Computed values

Within optB86b-vdW, In2GaAsSb2 (P3m1) is found to have a mean atomic volume of 31.3 A^3/atom.

Within PBE+D3(BJ), Na2BiSbO6 (R3) (+0.5% biaxial strain in the (0001) plane) is found to have a CBM effective mass of 0.42 m0.

Within r2SCAN+rVV10, ordered Zn0.5Cd0.5In2Se4 (C2) is found to have a directional harmonic mean hole mass ⟨1/mh*⟩⁻¹ of 0.329 m0.

Within TPSS, ordered Sn2.5Ge0.5C2 (P3m1) is found to have a theoretical bandgap energy of 0.00 eV.

Within rSCAN, WV3Si2Ge2 (Pm) (+4.5% shear, axes [010] and [100]) is found to have a density of electronic states g(E) within roughly 0.2 eV on either side of the Fermi level of 0.573 states/eV per atom.

ordered Ga0.5Al0.5P0.25As0.75 (Cm) was studied in DFT (PBEsol), where its theoretical direct band gap equals 0.995 eV.

Within rVV10, SnPbGe2Se4 (Pm) (+1.5% (001) biaxial strain) is found to have a mean atomic volume of 28.0 A^3/atom.

Within r2SCAN meta-GGA, LaRhGe3 (I4mm) (+2.4% (110) biaxial strain) is found to have a perpendicular strain ε⊥ along the (110) normal of -1.812 %.

Within MACE-MPA-0 (machine-learned potential), ordered Ta1.5Nb1.5VN4 (P3m1) (-1% [11-20] uniaxial strain) is found to have a mean atomic volume of 10.4 A^3/atom.

Within DFT (PBE), ordered PdGe0.5Si0.5 (P21/m) is found to have a ρ of 8.207 g/cm^3, a mean NN distance of 2.479 angstrom, an a of 5.722 angstrom, a unit cell dimension b of 3.519 angstrom, a c-axis length of 6.301 angstrom and a β angle of the conventional unit cell of 90.02 degrees.

Within PET-OMat-S (machine-learned potential), Ag5PdSn2 (Pmm2) (remark: without LO-TO splitting) is found to have a highest phonon wavenumber at q = 0 (without LO–TO splitting) of 150 cm⁻¹.

Within r2SCAN meta-GGA, ordered Hf0.5Zr0.5O2 (P-4m2) is found to have a ΔEf of -3.83 eV per atom.

BAl3Sb4 (Pmm2) (at a pressure of 4.5 GPa) was studied in DFT (PBEsol), where its density of electronic states g(E) within roughly 0.2 eV on either side of the Fermi level equals 0.363 states/eV per atom.

SnGeSi6 (R3m) was studied in PW91, where its Voigt–Reuss–Hill shear modulus equals 51.65 GPa, its VRH Young's modulus equals 126.1 GPa, its elastic tensor component C11 equals 150.5 GPa, its elastic tensor component C12 equals 41.93 GPa and its elastic tensor component C13 equals 34.20 GPa.

WSSe (R3m) (at a pressure of 1 GPa) was studied in PBE+D3(BJ) (remark: without LO-TO splitting), where its highest phonon wavenumber at q = 0 (without LO–TO splitting) equals 417 cm⁻¹. Experiment gives WSSe (Janus 2H-type monolayer, P3m1) a highest zone-centre phonon of 423 cm⁻¹ (monolayer, 10 K, Raman).

Within DFT-LDA, α-NiS (-1% (0001) biaxial strain) (remark: doubtful) is found to have an average of the two in-plane principal stresses (tension taken as positive) of -2.766 GPa.

Cu2ZnSnO4 (P-3m1) (-1% (0001) biaxial strain) was studied in DFT-LDA, where its density of electronic states g(E) within roughly 0.2 eV on either side of the Fermi level equals 0.558 states/eV per atom.

Within revPBE+D3(BJ), CdZn3S4 (P3m1) is found to have a CBM effective mass of 0.17 m0.

Within DFT-LDA, Mg3Y2As4 (P-43m) is found to have a ΔEf of -0.76 eV per atom.

Within PBE+D3(BJ), ordered W0.5Mo0.5SeTe (P3m1) (+2.25% (0001) biaxial strain) is found to have a lowest optical-branch frequency at the BZ center (negative for an imaginary mode) of 27.85 cm⁻¹.

Within rev-vdW-DF2, Sn6S5Se (Amm2) (-3% biaxial strain in the (001) plane, other dimensions held) (remark: doubtful) is found to have an E_strained − E_unstrained of 19.04 meV/atom.

Within DFT (PBE), B2 ScRu (Pm-3m) is found to have an elastic tensor component C44 of 43.98 GPa, a Hill-averaged Poisson ratio of 0.335, a polycrystalline longitudinal elastic wave velocity vl of 5.436 km s⁻¹, a transverse wave speed cT in a polycrystalline solid of 2.709 km s⁻¹ and a Debye temperature from elastic constants of 354.8 K.

Within r2SCAN meta-GGA, In2GaP3 (Imm2) is found to have a lowest optical-branch frequency at the BZ center (negative for an imaginary mode) of 70.48 cm⁻¹.

high quartz (SiO2) (-0.5% [0001] uniaxial strain) was studied in Vashishta (force field) (remark: without LO-TO splitting), where its highest phonon wavenumber at q = 0 (without LO–TO splitting) equals 595 cm⁻¹. In the lab, unstrained SiO2 (rutile (stishovite), P42/mnm) shows a highest zone-centre phonon of 967 cm⁻¹ (Raman scattering).

ordered Sn0.75Si0.25O2 (Immm) (+0.75% (001) biaxial strain) was studied in MACE-MPA-0 (machine-learned potential), where its mean atomic volume equals 11.5 A^3/atom.

Within MACE-MPA-0 (machine-learned potential), CoNi3GeSi3 (Pm) (-1.2% (001) biaxial strain) is found to have an E_strained − E_unstrained of 2.900 meV/atom and an average of the two in-plane principal stresses (tension taken as positive) of -3.195 GPa.

Co2Ni3Si10 (I4/mmm) was studied in r2SCAN meta-GGA, where its density of electronic states g(E) within roughly 0.4 eV on either side of the Fermi level equals 0.152 states/eV per atom.

Within WC, NbZr2O6 (P-3m1) is found to have a mean atomic volume of 10.7 A^3/atom.

GeSi2O6 (C222) (+3% (001) biaxial strain) was studied in DFT (PBEsol), where its E_strained − E_unstrained equals 9.130 meV/atom and its average of the two in-plane principal stresses (tension taken as positive) equals 3.488 GPa.

PbMgFeH6 (F-43m) (at a pressure of 4 GPa) was studied in DFT (PBEsol), where its CBM effective mass equals 0.74 m0.

Within DFT-LDA, Mg2HfPbO6 (Amm2) (remark: doubtful) is found to have an average ε∞ of 4.583 and a long-wavelength index of refraction (isotropic average) of 2.141.

MgGa2C2 (P-6m2) was studied in PET-OMat-S (machine-learned potential) (remark: without LO-TO splitting), where its highest phonon wavenumber at q = 0 (without LO–TO splitting) equals 768 cm⁻¹.